C16H16O14U (P-1): calculated and measured properties

Volume: calculated: r²SCAN+rVV10 9.27 Å³/atom | experiment: 9.72 Å³/atom (150 K, diffraction)